First-principles data

We ran PBE+D3 on Rb2PbO3 in Cmcm (+0.8% uniaxial strain along [100]) and found that its volume is 21.2 A^3/atom. Measurements on unstrained Rb2PbO3 (Cmc21) find a volume of 20.34 Å³/atom (diffraction).